Sm (P63/mmc): theory against experiment

### Lattice constant a
| source | value | notes |
|---|---|---|
| DFT (PBE) | 3.815 Å | calculated |
| expt. | 3.663 Å | β, hcp, phase stable above 734 C |

### Density
| source | value | notes |
|---|---|---|
| DFT (PBE) | 6.471 g/cm³ | calculated |
| expt. | 7.353 g/cm³ | β, hcp, 723 K, phase stabilized by impurities |
| expt. | 7.352 g/cm³ | β, close-packed hexagonal, 723 K |

### Volume
| source | value | notes |
|---|---|---|
| r2SCAN meta-GGA | 39.25 Å³/atom | calculated |
| SevenNet-l3i5 (machine-learned potential) | 34.33 Å³/atom | calculated |
| DFT (PBE) | 38.59 Å³/atom | calculated |
| CHGNet 0.3.0 (machine-learned potential) | 34.2 Å³/atom | calculated |
| PET-OMat-S (machine-learned potential) | 34.27 Å³/atom | calculated |
| expt. | 33.79 Å³/atom | diffraction |